DFT results

optB88-vdW gives half-Heusler PtHfGe (+3.6% uniaxial strain along [001], other dimensions held) a lowest zone-center optical phonon frequency (negative if imaginary) of 153.9 cm⁻¹.
HSEsol gives tetragonal lanthanum nickel oxide LaNiO2 in #123 (-2.4% biaxial strain in the (001) plane) (remark: doubtful) a lowest zone-center optical phonon frequency (negative if imaginary) of -138.9 cm⁻¹.
HSE06 gives orthorhombic vanadium dioxide fluoride in #74 a calculated density of 3.458 g/cm^3, an avg. NN distance rNN of 1.812 angstrom, a lattice parameter a of 5.244 angstrom, a b-axis length of 7.070 angstrom, a c of 5.281 angstrom and a ⟨dNN⟩ (V site, 6-fold coordination) of 1.835 angstrom.
PBEsol predicts that rhombohedral Te2P2S in #166 (on the lattice of Te2As2S) (remark: doubtful: the gap is so narrow that the bands may be crossed or inverted) has a theoretical band gap of 0.10 eV.
HSE06 predicts that trigonal PbSi4C4Sn in #156 (on the lattice of GeSi4C4Sn) (remark: without LO-TO splitting) has a highest phonon wavenumber at q = 0 (without LO–TO splitting) of 936 cm⁻¹.
TPSS gives cubic Rh-Ru compound Rh3Ru in #221 a formation energy from the elements of 0.04 eV/atom.
HISS predicts that GdVO4 in P4/nbm has a largest local magnetic moment (spin contribution) of 6.955 μB.
PET-OMat-S (machine-learned potential) gives hexagonal Hf-Zr-Ga compound HfZrGa in #194 a C44 of 61.73 GPa, a Hill-averaged Poisson ratio of 0.274, a polycrystalline longitudinal sound velocity of 4.410 km s⁻¹, a polycrystalline transverse sound velocity of 2.459 km s⁻¹ and a θD from the mean sound velocity of 301.1 K.
Experiment gives unstrained Co2MnGe (L21, Fm-3m) an ordered moment of 3.6 μB (for Mn). HSE06 predicts that full-Heusler Co2MnGe (-4.5% biaxial strain in the (001) plane, other dimensions held) has a mean density of states in a window of roughly ±0.2 eV centred on EF of 0.234 states/eV per atom, a spin polarisation of the electronic states near the Fermi level of 42.58 %, a largest local magnetic moment (spin contribution) of 3.456 μB, an elastic strain energy of 58.81 meV atom⁻¹ and an average in-plane normal stress (+ tensile, − compressive) of -21.25 GPa.
Measurements on unstrained InS (Pnnm) find a highest zone-centre phonon of 317.6 cm⁻¹ (single crystal, 300 K, Raman scattering). PBEsol predicts that InS in Pnnm (+0.5% biaxial strain in the (001) plane) (remark: without LO-TO splitting) has a highest phonon wavenumber at q = 0 (without LO–TO splitting) of 316 cm⁻¹.
PET-OMAD-S (machine-learned potential) gives orthorhombic ZnAg2GeS2Se2 in #42 a formation energy from the elements of -0.31 eV/atom.
Experimentally, TiS2 (hexagonal, P-3m1) has a density of 3.22 g/cm³. r²SCAN+D3(BJ) gives rhombohedral titanium disulphide in #160 a calculated density of 3.237 g/cm^3, an avg. NN distance rNN of 2.433 angstrom, a lattice parameter a of 3.329 angstrom, a c of 17.96 angstrom and a ⟨dNN⟩ (S site, 3-fold coordination) of 2.434 angstrom.
LDA predicts that Pb2Sn2S3Se in R-3m (remark: without LO-TO splitting) has a highest phonon wavenumber at q = 0 (without LO–TO splitting) of 233 cm⁻¹.
r2SCAN predicts that tetragonal hafnium platinum nickel germanide Hf2PtNiGe2 in #115 has a calculated density of 11.71 g/cm^3, an avg. NN distance rNN of 2.560 angstrom, a lattice parameter a of 4.213 angstrom, a c of 6.042 angstrom and a ⟨dNN⟩ (Hf site, 10-fold coordination) of 2.833 angstrom.
vdW-DF-C09 gives Ta4P4TeSe3 in C2 a mean density of states in a window of roughly ±0.4 eV centred on EF of 0.416 states/eV per atom.
PBEsol gives tetragonal Y-Ti-Cu compound YTiCu2 in #123 (on the lattice of YTiRu2) a theoretical band gap of 0.00 eV.